First-principles data

- 4H-SiC (space group P63mc), -0.5% biaxial strain in the (10-10) plane: r²SCAN E(ε) − E(0) 0.972 meV/atom, average in-plane stress (tensile positive) -2.944 GPa
- Zr2S (space group No. 194), uniaxial strain ∥ [0001]: +0.75%: r²SCAN calculated energy gap 0.00 eV
- FrGaO2 (space group I-42d): GGA-PBEsol θD from elastic constants 254.2 K
- SrPbCu2P2 (space group P-3m1): PET-OMat-S (machine-learned potential) (remark: without LO-TO splitting) top zone-centre optical mode 272 1/cm
- Heusler HfRu2Sn (space group Fm-3m): r²SCAN density of states within about 0.2 eV of the Fermi energy 0.100 states/eV per atom
- HgAl2PbBr4 (space group C2/m), on the lattice of HgTl2PbBr4: r²SCAN calculated energy gap 0.00 eV
- WC-type ZrSe (space group No. 187): GGA-PBEsol (remark: without LO-TO splitting) top zone-centre optical mode 240 1/cm
- Sr6AsN (space group No. 12): r²SCAN ρ 3.188 g/cm³, mean NN distance 2.715 angstrom, unit cell dimension a 7.369 angstrom, b-axis lattice constant 12.97 angstrom, c-axis length 7.019 angstrom, β (conventional cell) 107.3 deg
- GeSi2 (space group I-4m2), -3% biaxial strain in the (001) plane: GGA-PBEsol (remark: doubtful: the gap is so narrow that the bands may be crossed or inverted) calculated energy gap 0.09 eV
- Au5Ni (space group No. 123): OFR2 density of states within about 0.2 eV of the Fermi energy 0.454 states/eV per atom
- MnB2 (space group No. 65): GGA-PBEsol (remark: not the ground state) volume per atom 7.3 A^3/atom; vs experiment: MnB2 (P6/mmm): volume 7.92 Å³/atom (diffraction)
- Ag4Zn2Si2Se3S5 (space group P1): r²SCAN incompressibility 62 GPa